When Fe3Pt2Co3 in P-4m2 (-1% (001) biaxial strain) is calculated with DFT-PBEsol, the net magnetic moment μ is 1.73 μ_B/atom.
We ran PW91 on cubic trisodium bismuthide and found that its V/N is 28.6 Å3/atom.
When strontium carbodiimide (SrCN2) in R-3m (lattice fixed to that of CaCN2) is calculated with DFT-r2SCAN, the min. optical phonon freq. at Γ (imag. as negative) is 283.3 cm⁻¹.
When HfZrO4 in I-42m is calculated with MACE-MPA-0 (machine-learned potential), the V/N is 11.5 Å3/atom.
We ran DFT (LDA) on WPt in Cmmm (lattice fixed to that of WAl) and found that its electronic density of states near the Fermi level (within about 0.2 eV) is 0.728 states/eV per atom and its mean magnitude of the group velocity on the Fermi surface is 5.056 10⁵ m/s.
We ran PBE+D3(BJ) on demicheleite-(Br) (bismuth thiobromide) (-2% (010) biaxial strain) and found that its V/N is 26.1 Å3/atom. As measured, unstrained BiSBr (Pnma) has a volume of 26.00 Å³/atom (diffraction).
When strontium titanium trioxide (SrTiO3) in Amm2 (uniaxial strain ε = -1.5% along [001]) is calculated with DFT (LDA) (remark: doubtful), the strain energy is 2.732 meV atom⁻¹ and the axial stress under uniaxial loading (tensile positive) is -4.949 GPa.
We ran DFT-PBE on a 2D form of WSSe and found that its conduction band minimum below the vacuum level is 3.74 eV.
When CdHgBr4 in P-4m2 is calculated with HSEsol, the theoretical bandgap is 2.72 eV.
We ran DFT-PBEsol on RbLiCuBr4 in I-4m2 and found that its D_calc is 3.310 g/cc, its average nearest-neighbour interatomic distance is 2.582 Å, its a-axis length is 7.073 Å, its unit-cell parameter c is 9.539 Å and its avg. NN distance at the Li site (4 neighbors) is 2.598 Å.
We ran PBE+D3(BJ) on SbSI in Pnma (+1.5% uniaxial strain along [001]) and found that its theoretical bandgap is 1.55 eV. Measurements on unstrained SbSI (paraelectric orthorhombic Pnma) find a band gap of 1.89 eV (single crystal, 300 K, optical absorption spectroscopy).
We ran DFT-PBEsol on Zr2GeSiTe8 in Pmmm and found that its enthalpy of formation is -0.23 eV atom⁻¹.
When Li6CoCl8 Suzuki phase is calculated with DFT-PBEsol, the a-axis length is 10.14 Å, the D_calc is 2.450 g/cc, the average nearest-neighbour interatomic distance is 2.476 Å, the d_min(Li–first shell) is 2.534 Å and the longest Li bond length in the first coordination shell is 2.537 Å. As measured, it has a = 10.258 Å (diffraction).
When hexagonal ferrous telluride (Pnma starting geometry) is calculated with DFT-PBEsol, the electronic density of states near the Fermi level (within about 0.4 eV) is 0.911 states/eV per atom, the spin polarization around the Fermi energy is -18.87 %, the maximum spin magnetic moment on a single atom is 1.460 μ_B and the E − E(P63/mmc) is 0.14 meV atom⁻¹. As measured, FeTe (P4/nmm) has an ordered moment of 2 μB (for Fe, approximate, slightly off-stoichiometric).
We ran DFT-PBE on Ni2In3 in P-3m1 and found that its min. optical phonon freq. at Γ (imag. as negative) is 104.5 cm⁻¹.
When RuCoNi2Si8 in P2/m (-1% (001) biaxial strain) is calculated with DFT-r2SCAN, the electronic density of states near the Fermi level (within about 0.4 eV) is 0.228 states/eV per atom, the strain energy is 2.834 meV atom⁻¹ and the average in-plane stress (σxx + σyy)/2 (tensile > 0) is -3.284 GPa.
When SrY2Ta2O9 in I4/mmm (at a pressure of 4 GPa) is calculated with SevenNet-0 (machine-learned potential), the V/N is 13.4 Å3/atom.
When rhombohedral barium metatitanate in R3m is calculated with rSCAN, the theoretical lowest direct band-gap energy E_dir is 3.178 eV. In experiments on BaTiO3 (tetragonal, P4mm), the smallest direct gap is 3.13 eV (single crystal, 298 K, from k^2 extrapolation, optical absorption edge).
When RhAgCd4 in I4/mmm is calculated with MACE-MPA-0 (machine-learned potential), the enthalpy of formation is -0.10 eV atom⁻¹.
When Ge2SiN4 in Cc is calculated with DFT-PBE, the a-axis length is 6.789 Å, the b lattice parameter is 9.527 Å, the unit-cell parameter c is 5.836 Å, the D_calc is 4.955 g/cc, the average nearest-neighbour interatomic distance is 1.794 Å and the conventional-cell β is 125.4 degrees.
We ran DFT-PBE on TiTaC2 in R-3m and found that its enthalpy of formation is -0.81 eV atom⁻¹.
We ran DFT-PBEsol on Ti3CrMo2N6 in P-6 (+0.75% (0001) biaxial strain) and found that its a-axis length is 5.037 Å, its unit-cell parameter c is 5.512 Å, its D_calc is 6.464 g/cc, its average nearest-neighbour interatomic distance is 1.996 Å, its d_min(Cr–first shell) is 2.045 Å and its longest Cr bond length in the first coordination shell is 2.045 Å.
We ran GW (G0W0 from PBE) on ordered Mg0.5Zn0.5O in P3m1 (at a pressure of 10 GPa) and found that its theoretical lowest direct band-gap energy E_dir is 3.684 eV. Measurements on Mg0.5Zn0.5O (alloy, P63mc) find a band gap of 4.5 eV (film).
We ran DFT-PBE on NaMgAs in P63/mmc and found that its VRH shear modulus G is 17.31 GPa, its Young's modulus (Voigt–Reuss–Hill average) is 42.65 GPa, its elastic modulus C11 is 91.02 GPa, its elastic modulus C12 is 42.68 GPa and its elastic modulus C13 is 18.23 GPa.
When Pd3Fe in Pm-3m (lattice fixed to that of Ni3Fe) is calculated with EAM (force field), the aggregate compressional wave velocity VP is 6.707 km/s, the aggregate shear-wave velocity VS is 2.639 km/s and the Debye temperature (elastic) is 399.2 K.
When SrPbTi2O6 in P4/mmm (lattice fixed to that of SrPbSn2O6) is calculated with DFT-r2SCAN (remark: doubtful), the electron effective mass is 0.74 m0.
When ScGaAl2N4 in Pm (+0.8% (001) biaxial strain) is calculated with DFT-PBE, the longest Sc bond length in the first coordination shell is 2.154 Å and the strain perpendicular to the (001) plane is -0.626 %.
We ran DFT-PBE on CoNi2SO6 in R3 (remark: doubtful) and found that its unit-cell parameter c is 13.79 Å.
When 3C-aluminium nitride is calculated with optB88-vdW, the enthalpy of formation is -1.82 eV atom⁻¹. As measured, AlN (P63mc) has a formation enthalpy of -76.1 kcal/mol (298 K, dissociation pressure).
When Ti2CO2 in I-4m2 is calculated with DFT-PBE (remark: doubtful: it relaxed to a cell whose proportions differ from the given one's by over 8%), the V/N is 14.0 Å3/atom.
We ran PET-OMat-S (machine-learned potential) on Ac3Si in P63/mmc and found that its VRH shear modulus G is 7.45 GPa, its Young's modulus (Voigt–Reuss–Hill average) is 20.98 GPa, its elastic modulus C11 is 43.58 GPa, its elastic modulus C12 is 41.01 GPa, its elastic modulus C13 is 27.90 GPa and its elastic modulus C33 is 64.16 GPa.
When rock-salt columbium carbide in Fm-3m is calculated with DFT-PBEsol, the incompressibility is 322 GPa. In the lab, NbC (Fm-3m) shows a bulk modulus of 300 GPa (ultrasonic).